First-principles data

Crystal, Space group, System, Method, Remark, Result, experiment
MgO, F-43m, -, GGA-PBEsol, -, average electronic part of the relative permittivity 3.072; isotropically averaged refractive index n(λ → ∞) 1.753; linear birefringence (e-ray index minus o-ray index) 0.000, "MgO (Fm-3m): refractive index 1.74 (at 589 nm); MgO (rocksalt, Fm-3m): electronic permittivity 2.94"
CaHgZn₂S₄, #156, -, GGA-PBE, doubtful, average electronic part of the relative permittivity 6.115; isotropically averaged refractive index n(λ → ∞) 2.473, -
NbSe₂Br₂, #12, +2.4% biaxial strain in the (001) plane, PBE+D3(BJ), doubtful, average electronic part of the relative permittivity 7.230; isotropically averaged refractive index n(λ → ∞) 2.689, -
α-cristobalite SiO2, P41212, at 12 GPa, PBE+D3(BJ), -, average electronic part of the relative permittivity 2.777, SiO2 (P41212) at ambient pressure: electronic permittivity 2.2 (along c)
cinnabar-type mercury(II) selenide, #152, "+4.5% biaxial strain in the (10-10) plane, other dimensions held", GGA-PBEsol, doubtful, average electronic part of the relative permittivity 10.86; isotropically averaged refractive index n(λ → ∞) 3.296, "unstrained HgSe (F-43m): refractive index 3.46 (at 589 nm); unstrained HgSe (cubic, F-43m): electronic permittivity 11"
alpha-HgI2, P42/nmc, +2.4% biaxial strain in the (001) plane, PBE+D3(BJ), doubtful, average electronic part of the relative permittivity 6.486; isotropically averaged refractive index n(λ → ∞) 2.547, unstrained HgI2 (P42/nmc): refractive index 2.5 (at 589 nm)
TiSnS₄, #156, -, PBE+D3(BJ), doubtful, average electronic part of the relative permittivity 13.29; isotropically averaged refractive index n(λ → ∞) 3.646, -
Mg₅Zn₂O₇, #12, +1.5% uniaxial strain along [010], r²SCAN+D4, -, average electronic part of the relative permittivity 3.438; isotropically averaged refractive index n(λ → ∞) 1.854, -
KNO2, Cm, -, GGA-PBE, -, average electronic part of the relative permittivity 2.084; isotropically averaged refractive index n(λ → ∞) 1.444, "KNO2 (R-3m): refractive index 1.466 (at 589 nm, in the basal plane)"
ferroelectric LiNbO3, R3c, -, GGA-PBEsol, -, average electronic part of the relative permittivity 5.482, "electronic permittivity 4.5 (single crystal, at 1060 nm, square of refractive index at 1.06 um)"
ordered GaP₀.₇₅As₀.₂₅, #38, -, GGA-PBEsol, doubtful, average electronic part of the relative permittivity 11.28; isotropically averaged refractive index n(λ → ∞) 3.358, -
tin(IV) oxide, #154, -, GGA-PBE, -, average electronic part of the relative permittivity 4.235; isotropically averaged refractive index n(λ → ∞) 2.058, "SnO2 (rutile, P42/mnm): electronic permittivity 4 (directional average); SnO2 (tetragonal, P42/mnm): refractive index 1.997 (293 K)"